Computed values

At the DFT (PBEsol) level, Cd2ZnTe3 [P3m1] (-2.4% biaxial strain in the (0001) plane) shows a mean atomic volume of 31.2 A^3/atom.
At the DFT (r2SCAN) level, calcite-type SrCO3 (under uniaxial strain of -3% in the [1-100] direction) shows an avg. transverse strain εT of 1.273 %.
As measured, Au (Fm-3m) has a volume of 16.96 Å³/atom (diffraction). According to revTPSS, body-centered cubic Au has a mean atomic volume of 17.1 A^3/atom.
At the DFT (LDA) level, Nb2CoNi intermetallic [Pmmm, no. 47] (with the lattice vectors of Mo2CoNi) shows a calculated band gap of 0.00 eV.
According to PW91+U, CaZnNI [R3m] has a mean atomic volume of 19.6 A^3/atom.
At the optB88-vdW level, Ti3GeO8 [Cm, no. 8] (remark: doubtful: it includes the strain energy of another functional's geometry) shows a formation energy per atom of -2.93 eV atom⁻¹.
At the DFT (PBE) level, W3Mn3Pt2 [P-6m2] (-3% biaxial strain in the (11-20) plane) shows a mean atomic volume of 13.7 A^3/atom.
According to DFT (PBE), FeAuNi2 intermetallic [Pmma, no. 51] has a calculated band gap of 0.00 eV.
According to DFT (PBE), La2SbF2Cl [P4mm, no. 99] has a ρ_calc of 5.789 g cm⁻³, an average nearest-neighbour interatomic distance of 2.754 Å, a unit-cell parameter a of 4.368 Å, a cell parameter along the c axis of 7.112 Å and an average distance from the Sb site to its 5 nearest neighbors of 3.213 Å.
According to HSE06@PBE, WMo3S7Te [P3m1] (-1% biaxial strain in the (0001) plane) has a calculated band gap of 0.88 eV.
At the DFT (PBE) level, InAlAsN [Pmm2, no. 25] (ε_biax = +1.5% in the (001) plane, all other strains zero) shows a Fermi-surface average of vF of 7.238 10⁵ m/s, a strain energy of 4.529 meV atom⁻¹ and a mean biaxial stress (tension positive) of 2.664 GPa.
According to MACE-MPA-0 (machine-learned potential), In2GaP3 [Cm] (P1 order) has a mean atomic volume of 24.8 A^3/atom.
According to DFT (PBEsol), Zr5C2N3 [R-3m, no. 166] (-2.25% (0001) biaxial strain) has a calculated band gap of 0.00 eV.
According to DFT (PBEsol), Cs2AgBiIBr5 [I4mm] (at 4 GPa) has a unit-cell parameter a of 7.637 Å, a cell parameter along the c axis of 11.10 Å, a ρ_calc of 5.689 g cm⁻³, an average nearest-neighbour interatomic distance of 2.896 Å, a minimum first-shell coordination distance d_min of Br of 2.607 Å and a longest Br–neighbour distance in the first coordination sphere of 2.782 Å.
At the HSE06@PBE level, ZrSn3S8 [R-3m] (+1.5% biaxial strain in the (0001) plane, other dimensions held) shows a calculated lowest direct band-gap energy E_dir of 1.543 eV.
According to DFT (PBE), Zr2N2O [P1, no. 1] has an electron effective mass m* of 1.01 m0.
According to DFT (PBE), the gallium aluminum arsenide Ga3Al5As8 [P3m1, no. 156] (+1.2% (11-20) biaxial strain) has a calculated lowest direct band-gap energy E_dir of 0.629 eV.
According to DFT (PBE), Ta4ZrCN4 [R3m] (at 7.5 GPa) has an electronic density of states near the Fermi level (within about 0.2 eV) of 0.401 states/eV per atom.
At the DFT (PBE) level, Zn2SeTe [P3m1, no. 156] (remark: without LO-TO splitting) shows a highest optical phonon frequency at Γ of 197 cm^-1.
At the vdW-DF-cx level, the tungsten molybdenum carbide W5Mo2C7 [Cm, no. 8] (under uniaxial strain of +1.2% in the [001] direction) shows an electronic density of states near the Fermi level (within about 0.4 eV) of 0.177 states/eV per atom.
At the hybrid DFT (HSE06) level, marcasite-type RuAs2 [Pnnm, no. 58] shows a calculated lowest direct band-gap energy E_dir of 1.470 eV.
According to DFT (PBE), the nickel indium antimonide Ni4In7Sb [R3m, no. 160] has a mean atomic volume of 20.3 A^3/atom.
At the rev-vdW-DF2 level, H2O [P4_2nm, no. 102] (under uniaxial strain of +1.2% in the [001] direction) shows an electron effective mass m* of 0.45 m0.
At the PET-OMAD-S (machine-learned potential) level, W3Nb2 intermetallic [I4/mmm, no. 139] shows a lowest optical phonon frequency at Γ (imaginary shown as negative) of 96.91 cm^-1.